Simulation summary

monoclinic As3Nb4P [C2] was studied in DFT (r2SCAN), where its a-axis length equals 4.849 angstrom, its lattice parameter b equals 11.69 angstrom and its c-axis lattice parameter equals 4.849 angstrom.
A substitutional Se impurity at the F site in hexagonal FH4P [P63mc] (1-in-6 replacement) was studied in DFT (PBEsol) (remark: doubtful), where its a-axis length equals 5.906 angstrom and its c-axis lattice parameter equals 9.459 angstrom.
Within DFT (PBE), an isolated sheet of germanium disulfide is found to have an a-axis length of 3.511 angstrom and an out-of-plane distance between the outermost atoms of 2.857 angstrom.
Within PBE+D3(BJ), a substitutional vanadium impurity at the Nb site in hexagonal NbS2Se2W [P-6m2] (1-in-4 replacement) is found to have an a-axis length of 3.258 angstrom, a c-axis lattice parameter of 12.40 angstrom, an average distance from the impurity site to the 6 nearest atoms of 2.497 angstrom and a change in average atomic volume of -1.074 %.
Within DFT (r2SCAN), cubic Laves phase V2Zr is found to have an a-axis length of 7.338 angstrom. When it is measured, a = 7.439 Å (C15).
pyrite-type ruthenium dioxide was studied in DFT (PBEsol), where its a-axis length equals 4.817 angstrom. Measurements on it find a = 4.859 Å (time-of-flight neutron powder diffraction).
Within DFT (PBE), K2NiF4-type MoO4Sr2 is found to have an a-axis length of 3.925 angstrom, a c-axis lattice parameter of 12.97 angstrom, a density ρ of 5.571 g/cc, a mean NN distance of 2.143 angstrom and a mean bond length at the Mo site for 6-fold coordination of 2.014 angstrom. Measurements on it find a = 3.918, c = 12.854 Å (powder X-ray diffraction).
Within DFT (PBE), Ni2SeS [P-6m2] is found to have an a-axis length of 3.570 angstrom, a c-axis lattice parameter of 5.248 angstrom, a density ρ of 6.548 g/cc, a mean NN distance of 2.429 angstrom and a separation of the closest pair of atoms of 2.415 angstrom.
Within DFT (PBEsol), a substitutional P impurity at the S site (next to 3 Mg and 1 Zn) in monoclinic CdMg2S4Zn [Pm] (1-in-16 replacement) is found to have an a-axis length of 6.935 angstrom, a lattice parameter b of 3.947 angstrom, a c-axis lattice parameter of 6.962 angstrom, an average distance from the impurity site to the 4 nearest atoms of 2.479 angstrom and a change in average atomic volume of 0.557 %.
Within DFT (r2SCAN), a substitutional As impurity at the S site (site 5 of 5) in monoclinic Cd6S5Se [Cm] (10% As doping) is found to have an a-axis length of 22.06 angstrom, a lattice parameter b of 4.151 angstrom, a c-axis lattice parameter of 6.879 angstrom, an average distance from the impurity site to the 4 nearest atoms of 2.601 angstrom and a change in average atomic volume of 0.867 %.
A (010)-oriented film of lanthanum nickel carbide (slab thickness of about 9 Å, surface indexed in the ordered cell) was studied in DFT (PBE), where its a-axis length equals 3.991 angstrom, its lattice parameter b equals 6.142 angstrom, its mean NN distance equals 1.834 angstrom and its out-of-plane distance between the outermost atoms equals 7.895 angstrom.
cubic aluminum nitride [F-43m] was studied in DFT (r2SCAN), where its a-axis length equals 4.370 angstrom. As measured, it has a = 4.38 Å (zincblende, 298 K).
Within DFT (PBE), a substitutional Sn impurity at the Bi site in rhombohedral BiNaTe2 [R-3m] (1-in-7 replacement) is found to have an a-axis length of 4.490 angstrom, a c-axis lattice parameter of 22.96 angstrom, an average distance from the impurity site to the 6 nearest atoms of 3.118 angstrom and a change in average atomic volume of -0.655 %.
A substitutional Sb impurity at the Te site in orthorhombic GeSeSnTe [Pmn21] (25% Sb doping) was studied in rev-vdW-DF2, where its a-axis length equals 4.138 angstrom, its lattice parameter b equals 11.85 angstrom, its c-axis lattice parameter equals 4.584 angstrom, its average distance from the impurity site to the 6 nearest atoms equals 3.095 angstrom and its change in average atomic volume equals 0.419 %.
Within PBE+D3(BJ), 3R-gallium selenide is found to have an a-axis length of 3.780 angstrom and a c-axis lattice parameter of 23.80 angstrom. Experiment gives GaSe (R3m) a = 3.74, c = 23.86 Å (hexagonal, c = 23.86 polytype).
Within DFT (r2SCAN), cubic Ba4Bi3 [I-43d] is found to have an a-axis length of 10.67 angstrom. Experiment gives it a = 10.55 Å (diffraction).